Calculated properties

| crystal | space group | theory | remark | result | observed |
|---|---|---|---|---|---|
| Cd₃NpO₆ | R3̄, rhombohedral | r²SCAN | - | average volume per atom 14.4 A^3/atom | - |
| Ho2Ga3Si | P6/mmm | r²SCAN | - | rigidity modulus 68 GPa; Young's modulus 163 GPa | - |
| zircon-type HfO₄Si | - | HSE | - | 300 K lattice thermal conductivity (LTC) along a from the Peierls–Boltzmann equation using HSE06 18.85 W/m·K; bb component of the lattice thermal conductivity tensor at room temperature (BTE with HSE06 force constants) 18.85 W/m·K; c-axis lattice thermal conductivity at room temperature from the Boltzmann transport equation with HSE06 22.22 W/m·K; cutoff MFP giving half of the total lattice thermal conductivity at room temperature by the BTE with the HSE06 hybrid functional 82.6 nm; average isotopically pure lattice thermal conductivity at room temperature (BTE, HSE06) 20.11 W/m·K; fractional four-phonon scattering rate Γ_4/Γ_tot of heat-carrying phonons at room temperature from the HSE06 Boltzmann transport equation (BTE) 3.2 % | thermal conductivity 11 W/(m K) (polycrystal, 295 K), thermal conductivity 13.3 W/(m K) (polycrystal, 97.6% dense, 303 K, laser flash and hot disk) |
| Hf₃N₂Zr(110) surface | Pm, monoclinic | r²SCAN | - | surface energy 2.68 J/m2 | - |
| ClCu₆DyO₈ | Fm3̄m, cubic | r²SCAN | - | average volume per atom 12.1 A^3/atom | - |
| CrCsLiO₄ | F4̄3m, cubic | r²SCAN | - | K_0 39 GPa | - |
| HoY7O12 | I212121 | r²SCAN | 4f moments left out | net magnetization 0.00 μB per atom | - |
| Fe5Pd4 | I4/mmm | r²SCAN | - | maximum magnetic moment on an individual atom 3.20 Bohr magnetons; saturation magnetic polarisation J_s 1.59 T; absolute value of the spin polarization at E_F 65 %; ferromagnetic stabilization energy relative to the lowest competing magnetic order 80 meV per magnetic atom | - |
| LiO₄SiY(102̄) surface | P2₁/c, monoclinic | r²SCAN | - | surface energy 1.07 J/m2 | - |
| Ti2Si | I4/mcm | G₀W₀@r²SCAN | - | inelastic lifetime τ of 2 eV electrons in the G0W0 approximation 5.1 fs; electron λ_inel (2 eV, G₀W₀) 1.34 nm; electron λ_inel (5 eV, G₀W₀) 0.4 nm; inelastic lifetime τ of 2 eV holes in the G0W0 approximation 3.7 fs; G0W0 hole inelastic mean free path at 2 eV 1.3 nm | - |
| In₅S₈Zn | F4̄3m, cubic | GGA-PBEsol | - | smallest principal value of the phonon-limited resistivity tensor at room temperature 65.57 μΩ·cm; electrical resistivity anisotropy ratio (max/min) 1.00; ρ_ph(77 K) from Ziman's resistivity formula 10.42 μΩ·cm; temperature coefficient of resistivity (TCR) due to electron-phonon scattering at room temperature 0.369 % per K; Drude relaxation time at room temperature 8.6 fs; unscreened plasma energy ħω_p calculated with the PBEsol functional 2.95 eV | - |
| O₈W₂Zr | C2/c, monoclinic | r²SCAN | - | E_form -2.67 eV/atom | - |